Computed values

* γ′-Ni3Al, at 8 GPa: EAM (force field) volume 10.6 Å³ per atom
* MgSnO2 (space group P21/m): DFT-PBEsol volume 15.9 Å³ per atom
* CsTiOSe (space group Pmm2): DFT (LDA) volume 24.9 Å³ per atom
* RuV3O8 (space group Cmmm): DFT-PBEsol volume 9.7 Å³ per atom
* SiGe (space group Imm2), under uniaxial strain of +1.6% in the [100] direction: DFT-PBEsol volume 21.5 Å³ per atom
* Ga5N2As3 (space group Imm2): DFT-PBEsol volume 17.4 Å³ per atom
* BeZn2S2Se (space group P3m1): DFT-r2SCAN volume 18.9 Å³ per atom
* CdHgSeTe (space group P3m1), -1% biaxial strain in the (0001) plane: PBE+SOC volume 32.8 Å³ per atom
* W2Mo2Se7Te (space group Pm), ε_biax = +1.5% in the (100) plane: GFN1-xTB (tight binding) (remark: doubtful: it relaxed to a cell whose proportions differ from the given one's by over 8%) volume 19.6 Å³ per atom
* Al2PAs (space group R3m), +4.5% biaxial strain in the (0001) plane: DFT (LDA) volume 22.6 Å³ per atom
* L10 MnGa (space group P4/mmm): DFT-PBE volume 13.4 Å³ per atom
* BiSbSeTe2 (space group C2/m), ε_biax = -0.8% in the (100) plane: PET-OMAD-S+D3(BJ) (machine-learned potential) volume 28.7 Å³ per atom
* SiC (space group Pmma): DFT-PBE volume 10.7 Å³ per atom [observed: SiC (R3m): volume 10.35 Å³/atom (diffraction)]
* CuPt-type InGaP2, at 3 GPa: PET-OMat-S+D3(BJ) (machine-learned potential) volume 22.0 Å³ per atom
* Mg4Hg4S5Se3 (space group R3m): PET-OMat-S (machine-learned potential) volume 26.4 Å³ per atom
* AlSb: TPSS volume 29.9 Å³ per atom [observed: volume 28.86 Å³/atom (diffraction)]
* Sn5C2Ge3 (space group I-4m2): DFT-PBEsol volume 22.8 Å³ per atom
* MgTaNbO6 (space group P42nm): MACE-MPA-0+D3(BJ) (machine-learned potential) volume 11.6 Å³ per atom
* TaNbO5 (space group P21/m), at 8 GPa: DFT-PBEsol volume 13.3 Å³ per atom
* SrMgCuBi2 (space group P3m1): LAK volume 31.3 Å³ per atom
* CrMnV2O7 (space group C2): SevenNet-l3i5 (machine-learned potential) volume 12.6 Å³ per atom
* PbGe3Si2N8 (space group Pm), -3.6% uniaxial strain along [010]: PET-MAD-S 1.6 (machine-learned potential) volume 12.2 Å³ per atom
* MnFe4Ni5 (space group P2/m): MEAM (force field) volume 11.5 Å³ per atom
* Hf2Ni2Sn (space group P4/mbm), under uniaxial strain of +0.5% in the [001] direction: DFT-PBE volume 17.0 Å³ per atom
* Nb4AsP3 (space group C2): BLYP volume 17.4 Å³ per atom
* InGaPAs (space group R3m), -0.5% biaxial strain in the (0001) plane: PET-OMat-S (machine-learned potential) volume 24.9 Å³ per atom
* HfTi3N4Cl4 (space group Cmm2): PBE+D3(BJ) volume 17.2 Å³ per atom
* SiGe3C4 (space group P-43m), under uniaxial strain of +2% in the [001] direction: SevenNet-0 (machine-learned potential) volume 11.8 Å³ per atom
* Hf3GeO8 (space group P-4m2): PET-OMAD-S (machine-learned potential) volume 10.7 Å³ per atom
* In2O (space group Pn-3m): WC volume 21.0 Å³ per atom
* AlTaO4 (space group I-4m2), -2% biaxial strain in the (001) plane: PET-MAD-S 1.6 (machine-learned potential) volume 11.2 Å³ per atom [observed: unstrained AlTaO4 (C2/m): volume 11.73 Å³/atom (diffraction)]
* AgBGe (space group P63/mmc): MACE-MPA-0 (machine-learned potential) (remark: doubtful: it relaxed to a cell whose proportions differ from the given one's by over 8%) volume 15.3 Å³ per atom